Computed values

MoO6W (P4mm, #99), (001) in-plane biaxial strain of -1.2% by PBE0@PBE → calculated lowest direct band-gap energy E_dir 2.405 eV
Si2CGe (I-42d), +0.75% biaxial strain in the (100) plane by PBE0@PBE → calculated lowest direct band-gap energy E_dir 1.700 eV
SnGeSiS6 (Cc), at 3 GPa by r2SCAN → calculated lowest direct band-gap energy E_dir 2.120 eV
AlN (aluminum nitride) (F-43m, #216) by GW (G₀W₀@PBE) → calculated lowest direct band-gap energy E_dir 5.583 eV; vs experimental value: AlN (F-43m): smallest direct gap 5.93 eV (film, spectroscopic ellipsometry)
Mg3SSeTe (P3m1, #156), under uniaxial strain of +1% in the [11-20] direction by HSE06@PBE → calculated lowest direct band-gap energy E_dir 2.137 eV
antifluorite potassium oxide (Fm-3m, #225) by HSE06@PBE → calculated lowest direct band-gap energy E_dir 3.776 eV
GeSiCSn (Pmn21) by HSE06 → calculated lowest direct band-gap energy E_dir 0.821 eV
GaInO6Y2 (P-6m2, #187) by LDA → calculated lowest direct band-gap energy E_dir 2.591 eV
wurtzite beryllium oxide, uniaxial [0001] strain of +3%, laterally clamped by TPSS → calculated lowest direct band-gap energy E_dir 7.379 eV; vs experimental value: unstrained BeO (wurtzite, P63mc): band gap 10.6 eV
Pb2ZrTiO6 (PZT 50/50) (Pmm2, #25) by PBE0 → calculated lowest direct band-gap energy E_dir 4.341 eV
MgSnN2 (P3m1) by HSEsol → calculated lowest direct band-gap energy E_dir 0.538 eV; vs experimental value: MgSnN2 (alloy, Fm-3m): band gap 2.3 eV
AlGaInP3 (Cm, #8) by LDA → calculated lowest direct band-gap energy E_dir 1.457 eV
HfO2 (P42/nmc), -3.6% biaxial strain in the (001) plane by HSE06@PBE → calculated lowest direct band-gap energy E_dir 6.556 eV; vs experimental value: unstrained HfO2 (phase not stated): smallest direct gap 5.9 eV
Li2O4PbSi (P3121, #152) by PBE0@PBE → calculated lowest direct band-gap energy E_dir 5.075 eV
BaC2MgO6 (R-3m, #166) by PBE → calculated lowest direct band-gap energy E_dir 4.155 eV
GeF2 (germanium difluoride) (P42/mnm, #136) by HSE06 → calculated lowest direct band-gap energy E_dir 4.186 eV
CuC5N3H4S (P21, #4) by HSE06 → calculated lowest direct band-gap energy E_dir 2.545 eV
ZB gallium arsenide, (001) in-plane biaxial strain of -2.4% by HSE06@PBE → calculated lowest direct band-gap energy E_dir 1.004 eV; vs experimental value: unstrained GaAs (F-43m): band gap 1.4 eV (300 K)
BN (boron nitride) (F-43m, #216), under uniaxial strain of +2.4% in the [110] direction by r2SCAN → calculated lowest direct band-gap energy E_dir 9.104 eV; vs experimental value: BN (hexagonal (layered), P63/mmc): smallest direct gap 6.42 eV (film, 300 K, photocurrent excitation spectroscopy)
SSeZr (P3m1, #156) by PBE0@PBE → calculated lowest direct band-gap energy E_dir 2.929 eV
Cu6Hg3As4S12 (R3), +3% uniaxial strain along [0001] by r2SCAN0 → calculated lowest direct band-gap energy E_dir 2.087 eV
Ga2In2SeTe3 (Fmm2, #42) by RPBE → calculated lowest direct band-gap energy E_dir 0.646 eV
MgO2Zn (R-3m, #166) by PBE0@PBE → calculated lowest direct band-gap energy E_dir 5.579 eV; vs experimental value: MgO2Zn (alloy, P63mc): band gap 4.5 eV (film)
Ga3InN4 (P63mc, #186), +2.25% shear, axes [1-100] and [0001] by PBE0@PBE → calculated lowest direct band-gap energy E_dir 2.911 eV; vs experimental value: Ga3InN4 (alloy, P63mc): band gap 2.55 eV (film, 105 nm, 295 K, optical transmission)
trigonal Se (P3221), +0.8% biaxial strain in the (0001) plane by PBE+D3(BJ) → calculated lowest direct band-gap energy E_dir 0.584 eV; vs experimental value: unstrained Se (P3221): smallest direct gap 1.95 eV (at an unstated temperature)
CaCO3 (calcium carbonate) (Ama2, #40), (001) in-plane biaxial strain of +2% by HSE06@PBE → calculated lowest direct band-gap energy E_dir 7.069 eV
antiperovskite Ca3OSn, +3.6% shear, axes [001] and [110] by HSEsol → calculated lowest direct band-gap energy E_dir 0.328 eV
palmierite-type Ba3Nb2O8, under uniaxial strain of +4.5% in the [1-100] direction by rSCAN → calculated lowest direct band-gap energy E_dir 5.275 eV
AlGaSc2Se6 (R3, #146) by PBEsol → calculated lowest direct band-gap energy E_dir 1.184 eV
GeSi15 (P3m1, #156), +1.2% shear, axes [0001] and [11-20] by PBEsol → calculated lowest direct band-gap energy E_dir 0.852 eV
LaLuO7Zr2 (Imma, #74) by r2SCAN0 → calculated lowest direct band-gap energy E_dir 5.762 eV
O4SiSn (Cc, #9), under uniaxial strain of -1.2% in the [010] direction by HSE06@PBE → calculated lowest direct band-gap energy E_dir 5.117 eV